{"formula": "SnZrHf₂O₈", "sg": "P1", "case": "uniaxial strain ∥ [001]: +2.4%", "xc": "DFT (PBEsol)", "mean atomic volume [Å3/atom]": 12}
{"formula": "Mg6Sb3As", "sg": "R-3m", "case": "at 3 GPa", "xc": "SevenNet-0 (machine-learned potential)", "mean atomic volume [Å3/atom]": 26}
{"formula": "PbK₄O₄", "sg": "P1̄", "xc": "DFT (r2SCAN)", "mean atomic volume [Å3/atom]": 21, "observed": "volume 20.79 Å³/atom (diffraction)"}
{"formula": "Cd5ZnS6", "sg": "R3", "case": "-1% biaxial strain in the (0001) plane", "xc": "Stillinger-Weber (force field)", "mean atomic volume [Å3/atom]": 24}